Calculated properties

Formula, Space group, System, expt., Functional, Computed band gap [eV]
Rb2PtF6, Fm-3m, -, -, hybrid DFT (HSE06), 5.02
ordered In0.75Al0.25P0.75As0.25, Pmm2, -, -, DD-RSH-CAM, 1.58
ordered Sn0.5Si0.5S2, I-4, -, -, DD-RSH-CAM, 3.91
K2PdC2, P-3m1, -, "optical gap 2.55 eV (at the absorption edge's inflection point, at an unstated temperature, by diffuse reflectance, on a powder)", evGW@r2SCAN, 2.66
Nb3Te, Pm-3n, -, "band gap 0 eV (A15, a metal, no gap)", r2SCAN-L, 0.00
BiIn2LaTe6, Cm, -, -, BEEF-vdW, 0.46
Co2PtNiAlSi, I212121, -1% biaxial strain in the (100) plane, -, LAK, 0.00
CsNaOsO4, I-4, -1% biaxial strain in the (100) plane, -, DSH, 5.08
CaInVF6, P312, "-2.25% uniaxial strain along [0001], other dimensions held", -, DFT (r2SCAN), 1.00
Cd5MgS4Se2, Pmm2, -, -, hybrid DFT (HSE06), 2.17
Sr5Al, R32, on the lattice of Sr5Mg, -, HSE12, 0.00
HgSnAsSb, I212121, on the lattice of CdSnAsSb, -, DFT (PBEsol), 0.00